Computed values

compound, symmetry, system, method, remark, result, observed
InGa₂Al₂N₅, Cm, "neutral indium-on-aluminum antisite defect (In_Al) (site 2 of 2), 30 atoms per supercell, pure elements as reference", WC, doubtful: it includes the strain energy of another functional's geometry, E_f 3.01 eV, -
Ga4AlP5, I-4, "(100) surface, 17.4 Å film", HSE06@PBE, -, theoretical electronic band gap 1.86 eV, -
bct Si, I4/mmm, -, GGA-PBE, doubtful: the gap is so narrow that the bands may be inverted, reciprocal of the direction-averaged inverse hole effective mass 0.263 m0, Si (Fd-3m): hole mass 0.537 m_e
PtPdSi₂, Pmn2₁, "(010) facet, slab thickness = 16.7 Å", GGA-PBEsol, -, theoretical electronic band gap 0.00 eV, -
Pb₂TeS, P4/mmm, "(110) facet, slab thickness = 12.6 Å", HSE03, -, ionization potential 4.59 eV, -
HfZrO₄, P2₁/m, "(010) facet, slab thickness = 7.2 Å", PBE0@PBE, -, theoretical electronic band gap 6.31 eV, -
CsCl-type CsI, Pm-3m, "(110) surface, 13.2 Å film", PBE+rVV10L, -, theoretical electronic band gap 3.25 eV, bulk CsI (Pm-3m): band gap 6.2 eV
SnSb, I-4m2, "(100) facet, slab thickness = 15.1 Å", optB88-vdW, -, electronic density of states near the Fermi level (within about 0.2 eV) 0.528 states/eV per atom, -
HfZrN, Pmn2₁, "(100) facet, slab thickness = 8.2 Å", r²SCAN+SOC, -, electronic density of states near the Fermi level (within about 0.2 eV) 0.707 states/eV per atom, -
Li2Pd2PtSN8, C2/m, -, PET-MAD-S 1.6 (machine-learned potential), -, average volume per atom 10.6 A^3/atom, -
3R-WS₂, -, "isolated sheet, 3L", PBE0@PBE, -, theoretical electronic band gap 2.29 eV, "WS2 (R3m): optical gap 2.02 eV (film, 1 layer, photoluminescence band centre)"
TiAl3, C2/m, "neutral Ti vacancy, 24-atom cell, Ti-rich", GGA-PBEsol, -, E_f 2.24 eV, -